Simulation summary

rev-vdW-DF2 run on Cd₂SeTe (space group No. 12) finished: density = 6.440 g/cm³, mean distance to the nearest neighbour = 2.834 Å, lattice constant a = 13.60 Å, lattice constant b = 4.013 Å, lattice constant c = 8.158 Å, β of the conventional cell = 91.80 °
DFT-PBEsol run on Ba₃NAs (space group No. 221) finished: density = 5.291 g/cm³, mean distance to the nearest neighbour = 2.922 Å, lattice constant a = 5.397 Å, mean distance from the As site to its 12 nearest neighbours = 3.816 Å
DFT-PBE run on Cd₆SSe₅ (space group No. 10) finished: density = 6.548 g/cm³, mean distance to the nearest neighbour = 2.813 Å, lattice constant a = 7.000 Å, lattice constant b = 4.030 Å, lattice constant c = 9.902 Å, β of the conventional cell = 90.08 °
DFT (LDA) run on Hg₅Al₃ (space group No. 5) finished: density = 10.80 g/cm³, mean distance to the nearest neighbour = 2.734 Å, lattice constant a = 5.063 Å, lattice constant b = 9.817 Å, lattice constant c = 6.706 Å, β of the conventional cell = 91.85 °
DFT-PBE run on Ba₂Sn₂O₅S (space group No. 47) finished: density = 6.192 g/cm³, mean distance to the nearest neighbour = 2.284 Å, lattice constant a = 4.181 Å, lattice constant b = 4.744 Å, lattice constant c = 8.437 Å, mean distance from the Sn site to its first shell of neighbours = 2.073 Å
DFT-PBE run on BaLa₃Sb₃S (space group No. 187) finished: density = 4.926 g/cm³, mean distance to the nearest neighbour = 3.060 Å, lattice constant a = 5.515 Å, lattice constant c = 12.18 Å, mean distance from the Sb site to its first shell of neighbours = 3.216 Å
DFT-PBEsol run on Sc2OSeTe (space group Cm) (remark: doubtful: the cells may differ in a second way, such as a distortion that only some of them made, so their differences needn't come from the stated change) finished: density = 5.252 g/cm³, mean distance to the nearest neighbour = 2.439 Å, lattice constant a = 6.322 Å, lattice constant b = 10.97 Å, lattice constant c = 8.810 Å, β of the conventional cell = 104.0 °
DFT (LDA) run on Nb₂S₅ (space group No. 59) finished: density = 3.350 g/cm³, mean distance to the nearest neighbour = 2.259 Å, lattice constant a = 4.594 Å, lattice constant b = 15.08 Å, lattice constant c = 4.954 Å, shortest distance from Nb to another atom = 2.155 Å
DFT (r2SCAN) run on Cs₃Sb (space group No. 194) finished: density = 4.141 g/cm³, mean distance to the nearest neighbour = 3.901 Å, lattice constant c = 6.364 Å, mean distance from the Sb site to its 6 nearest neighbours = 3.901 Å [experiment: Cs3Sb (cubic): density = 4.4 g/cm³]
DFT-PBE run on TaSbO₅ (space group No. 6) finished: density = 6.459 g/cm³, mean distance to the nearest neighbour = 1.936 Å, lattice constant a = 3.891 Å, lattice constant b = 3.854 Å, lattice constant c = 6.798 Å, β of the conventional cell = 105.2 °
PBE+D3(BJ) run on WPtS₄ (space group No. 12) finished: density = 7.696 g/cm³, mean distance to the nearest neighbour = 2.404 Å, lattice constant a = 11.96 Å, lattice constant b = 3.383 Å, lattice constant c = 6.216 Å, β of the conventional cell = 119.6 °
DFT-PBEsol run on TiNbSe4 (space group Cmmm) finished: density = 5.673 g/cm³, mean distance to the nearest neighbour = 2.497 Å, lattice constant a = 8.761 Å, lattice constant b = 8.875 Å, lattice constant c = 3.439 Å, mean distance from the Se site to its 3 nearest neighbours = 2.531 Å
DFT (r2SCAN) run on Sc₂InAlO₆ (space group No. 187) finished: density = 4.628 g/cm³, mean distance to the nearest neighbour = 2.001 Å, lattice constant a = 3.393 Å, lattice constant c = 11.80 Å, mean distance from the In site to its 3 nearest neighbours = 1.959 Å
DFT-PBEsol run on SbTe (space group No. 194), starting prototype: NiAs finished: density = 7.035 g/cm³, mean distance to the nearest neighbour = 3.134 Å, lattice constant a = 4.013 Å, lattice constant c = 8.442 Å, shortest distance from Sb to another atom = 3.134 Å
DFT-PBEsol run on SiH4 (space group Cmcm) finished: density = 1.569 g/cm³, mean distance to the nearest neighbour = 1.057 Å, lattice constant a = 3.702 Å, lattice constant b = 9.328 Å, lattice constant c = 3.936 Å, mean distance from the Si site to its 3 nearest neighbours = 2.092 Å
DFT (r2SCAN) run on K₄PbTe₃ (space group No. 140) finished: density = 4.212 g/cm³, mean distance to the nearest neighbour = 3.285 Å, lattice constant a = 9.328 Å, lattice constant c = 13.53 Å, mean distance from the K site to its 9 nearest neighbours = 3.712 Å
DFT-PBEsol run on Li₂TiTa (space group No. 25) finished: density = 6.027 g/cm³, mean distance to the nearest neighbour = 2.695 Å, lattice constant a = 2.712 Å, lattice constant b = 5.232 Å, lattice constant c = 4.712 Å, mean distance from the Ti site to its 12 nearest neighbours = 2.887 Å
DFT-PBE run on LaNbO₄ (space group No. 115) finished: density = 6.383 g/cm³, mean distance to the nearest neighbour = 2.158 Å, lattice constant a = 3.638 Å, lattice constant c = 5.814 Å, mean distance from the La site to its 4 nearest neighbours = 2.291 Å [experiment: LaNbO4 (monoclinic, C2/c): density = 5.906 g/cm³ (powder, X-ray density, XRD unit cell)]
DFT-PBE run on KRbAu₂ (space group No. 225), -2.4% (001) biaxial strain finished: density = 6.382 g/cm³, mean distance to the nearest neighbour = 3.527 Å, shortest distance from K to its first shell of neighbours = 3.527 Å, longest distance from K to its first shell of neighbours = 3.527 Å, strain normal to the (001) plane = 1.785 %
DFT-PBEsol run on Be₃CdS₂Se₂ (space group No. 160) finished: density = 4.195 g/cm³, mean distance to the nearest neighbour = 2.186 Å, lattice constant a = 3.653 Å, lattice constant c = 37.14 Å, mean distance from the Cd site to its 4 nearest neighbours = 2.554 Å
DFT-PBE run on CoPtTe₂ (space group No. 164) finished: density = 10.62 g/cm³, mean distance to the nearest neighbour = 2.678 Å, lattice constant a = 4.107 Å, lattice constant c = 5.450 Å, mean distance from the Co site to its 8 nearest neighbours = 2.678 Å
DFT-PBE run on K₅LiF₆ (space group No. 164) finished: density = 2.450 g/cm³, mean distance to the nearest neighbour = 2.596 Å, lattice constant a = 3.680 Å, lattice constant c = 18.29 Å, mean distance from the K site to its 6 nearest neighbours = 2.667 Å
DFT (r2SCAN) run on Hf₄Pt₃NiGe₄ (space group No. 160) finished: density = 12.33 g/cm³, mean distance to the nearest neighbour = 2.588 Å, lattice constant a = 4.282 Å, lattice constant c = 41.95 Å, mean distance from the Hf site to its first shell of neighbours = 2.715 Å
DFT-PBEsol run on BaNi₂Ge₂ (space group No. 139) finished: density = 6.769 g/cm³, mean distance to the nearest neighbour = 2.554 Å, lattice constant a = 4.172 Å, lattice constant c = 11.28 Å, mean distance from the Ba site to its 16 nearest neighbours = 3.476 Å
DFT (r2SCAN) run on Ga₆NP₂As₃ (space group No. 156) finished: density = 4.984 g/cm³, mean distance to the nearest neighbour = 2.294 Å, lattice constant a = 3.830 Å, lattice constant c = 18.86 Å, mean distance from the Ga site to its first shell of neighbours = 2.345 Å
DFT-PBEsol run on Al4As3Sb (space group Cm) finished: density = 3.861 g/cm³, mean distance to the nearest neighbour = 2.487 Å, lattice constant a = 15.21 Å, lattice constant b = 4.097 Å, lattice constant c = 7.085 Å, β of the conventional cell = 117.7 °
DFT-PBE run on HgSiNAs (space group No. 156) finished: density = 6.813 g/cm³, mean distance to the nearest neighbour = 2.039 Å, lattice constant a = 3.760 Å, lattice constant c = 6.323 Å, mean distance from the As site to its 4 nearest neighbours = 2.484 Å
DFT (r2SCAN) run on LaNi2As2 (space group I4/mmm) finished: density = 7.834 g/cm³, mean distance to the nearest neighbour = 2.535 Å, lattice constant a = 4.133 Å, lattice constant c = 10.08 Å, mean distance from the As site to its 4 nearest neighbours = 2.361 Å [experiment: c = 9.93 Å (tetragonal ThCr2Si2-type, diffraction)]
DFT (LDA) run on H₂TaNbO₆ (space group No. 155) finished: density = 7.077 g/cm³, mean distance to the nearest neighbour = 1.551 Å, lattice constant a = 4.621 Å, lattice constant c = 28.31 Å, mean distance from the H site to its 3 nearest neighbours = 1.444 Å
DFT-PBE run on InBPSb (space group Pmm2) finished: density = 5.236 g/cm³, mean distance to the nearest neighbour = 2.222 Å, lattice constant a = 3.245 Å, lattice constant b = 4.024 Å, lattice constant c = 6.760 Å, mean distance from the B site to its 4 nearest neighbours = 2.168 Å
DFT (r2SCAN) run on Pd₂PtNiSi₄ (space group No. 6) finished: density = 8.470 g/cm³, mean distance to the nearest neighbour = 2.376 Å, lattice constant a = 5.465 Å, lattice constant b = 3.471 Å, lattice constant c = 5.984 Å, β of the conventional cell = 90.15 °
DFT-PBEsol run on face-centered cubic Pd finished: density = 12.10 g/cm³, mean distance to the nearest neighbour = 2.744 Å, lattice constant a = 3.880 Å, mean distance from the Pd site to its 12 nearest neighbours = 2.744 Å [experiment: density = 12.02 g/cm³ (wrought metal), a = 3.882 Å (fcc, 293 K)]